DFT results

Te-I, (0001) surface, 8.0 Å slab by HSE03 -> computed bandgap energy 0.00 eV [measured: bulk Te (P3221): band gap = 0.33 eV]
kawazulite (Bi2SeTe2) by DFT (r2SCAN) -> computed bandgap energy 0.52 eV [measured: band gap = 0.3 eV (n-type)]
FeMn (P4/mmm), (1 1 0) surface, 3.4 Å slab by DFT-LDA (remark: doubtful) -> computed bandgap energy 0.00 eV
Cd3S2Se (Imm2), (1 0 0) surface, 8.4 Å slab by DFT (PBEsol) -> computed bandgap energy 1.55 eV
NbN (I41md), (1 1 0) surface, 17.5 Å slab by DFT-LDA -> computed bandgap energy 0.25 eV [measured: bulk NbN (δ, cubic, Fm-3m): band gap = 0 eV (a metal, no gap)]
SnPbRb2Cl6 (P4/m) by HSE06@PBE -> computed bandgap energy 2.12 eV
IrMo2RuSi8 (Cmmm) by DFT (PBE) -> computed bandgap energy 0.00 eV
tetragonal SnF2 by HSE06@PBE -> computed bandgap energy 4.06 eV
ordered AlP0.4As0.6 (I-4m2) by DFT-LDA -> computed bandgap energy 1.45 eV
ordered In0.6Al0.4P (R3m), (11-20) surface, 4.1 Å slab by AM05 -> computed bandgap energy 2.08 eV [measured: In0.6Al0.4P (alloy, P63mc): band gap = 2.23 eV (nanostructure, 300 K, photoluminescence)]
alpha-SnS (Pnma), (0 1 0) surface, 4.0 Å slab by DFT-LDA -> computed bandgap energy 1.20 eV [measured: bulk SnS (Pnma): band gap = 1.09 eV]
AlGaInAs3 (P3m1) by HSE06@PBE -> computed bandgap energy 1.08 eV
wurtzite AlAs (P63mc), (11-20) surface, 10.1 Å film by hybrid DFT (HSE06) -> computed bandgap energy 2.23 eV [measured: bulk AlAs (F-43m): band gap = 2.17 eV (298 K)]
Ga2BaAs2 (P21/c), (0 1 0) surface, 20.2 Å slab by HSE06@PBE -> computed bandgap energy 1.12 eV
Sn3Si2CGe4 (Imm2), (100) surface, 8.0 Å film by PBE+D3(BJ) -> computed bandgap energy 0.00 eV
ordered CdS0.5Se0.5 (P3m1), (11-20) surface, 4.3 Å slab by HSE06@PBE -> computed bandgap energy 3.06 eV